Simulation summary

Crystal & Symmetry & Case & Functional & Volume [Å^3/atom] & observed \\
\hline
WTiO4 & Cmmm & +2.4% uniaxial strain along [001] & PBE & 11 & - \\
Tm3Ni8Si4 & P63mc & - & PBE & 14 & - \\
rhombohedral tungsten disulfide & - & at a pressure of 1 GPa & optB88-vdW & 18 & WS2 (R3m) at ambient pressure: volume 17.74 Å³/atom (diffraction) \\
YNi2B2C & I4/mmm & +1.5% biaxial strain in the (110) plane & PBE & 11 & - \\
Ag & Fm-3m & - & GFN1-xTB (tight binding) & 19 & volume 17.06 Å³/atom (diffraction) \\
TaHf2NbGe4 & Pmmm & +1.2% biaxial strain in the (001) plane & PET-MAD-S 1.6 (machine-learned potential) & 18 & - \\
rhombohedral Al1 As1 In1 P1 & R3m & - & GFN1-xTB (tight binding) & 24 & - \\
monoclinic Al2 Ni3 Ti3 & Pm & - & PBEsol & 13 & - \\
tetragonal Cl1 N1 Pt2 & P-4m2 & (001)-plane biaxial strain: +1.6% & PET-OMat-S (machine-learned potential) & 16 & - \\
NiAs-type magnesium telluride & - & (10-10)-plane biaxial strain: +2% & PBEsol & 26 & unstrained MgTe (P63mc): volume 32.42 Å³/atom (diffraction) \\
trigonal As1 In3 P1 Sb1 & P3m1 & - & RPBE & 32 & - \\
hexagonal As2 Bi1 Cd3 Sb1 & P-6m2 & - & r2SCAN & 34 & - \\
cubic Ge1 Os1 V6 & Pm-3 & +1.5% uniaxial deformation along [110] & MACE-MPA-0 (machine-learned potential) & 13 & - \\
MgCdSTe & P3m1 & - & PW91 & 30 & - \\
monoclinic C5 Ta4 Zr1 & C2/m & - & PET-MAD-S 1.6 (machine-learned potential) & 11 & - \\
orthorhombic Ge1 Sc2 Se1 Te3 & Imm2 & +0.8% uniaxial deformation along [010] & PBEsol & 27 & - \\